## Nb₄GaN₃ (P6₃/mmc, No. 194)
r2SCAN results
heat of formation: -0.9 eV/atom

## SnRa₂ (Fm3̄m, No. 225)
r2SCAN results
net spin moment: 0.0 Bohr magnetons per atom

## Cs3Ca2Mo2O8(AsO4) (C2/c)
r2SCAN results
density ρ: 4.18 g/cm3
ΔE vs. competing phases: 44 meV/atom
cohesive energy per atom: 5.10 eV/atom

## cubic Al₃Zr
r2SCAN results
heat of formation: -0.5 eV/atom
observed: Al3Zr (D023 tetragonal (tI16), I4/mmm): formation enthalpy = -206.4 kJ/mol (298 K, solution calorimetry in liquid Al)

## BSBr (P2₁2₁2₁, No. 19), (100) slab
r2SCAN+rVV10 results
specific surface energy: 0.1 J/m^2

## InSn (P4/mmm), (102) surface
r2SCAN+rVV10 results
remark: perhaps lowered by a distortion
specific surface energy: 0.5 J/m^2

## Zr₈N₇ (Fm3̄m, No. 225)
r2SCAN results
ω_log (r2SCAN): 28.9 meV
r2SCAN London penetration depth λL in the clean limit: 69 nm
superconducting coherence length in the clean limit: 38 nm
Fermi-surface variation of the superconducting energy gap Δ calculated with r2SCAN: 53 %
λ⟨ω²⟩ (r2SCAN): 990 meV²

## LuScTe2 (P-3m1)
r2SCAN+rVV10 results
heat of formation: -1.3 eV/atom

## In2MoS2 (P-6m2)
vdW-DF-cx results
atomic volume: 21 A^3/atom

## MoW₂Ta₃N₄ (Amm2, No. 38)
r2SCAN results
shear modulus μ: 185 GPa
elastic modulus: 470 GPa

## CrLu₂SbO₇ (C2/c, No. 15), temperature: 300
Boltzmann equation in r2SCAN+U results
mode-averaged phonon linewidth normalized by frequency at 300 K in r2SCAN with a Hubbard U correction: 3.3 %

## NaCoPdO4 (Imma), (001) surface, no spin
r2SCAN results
remark: may be polar
specific surface energy: 1.3 J/m^2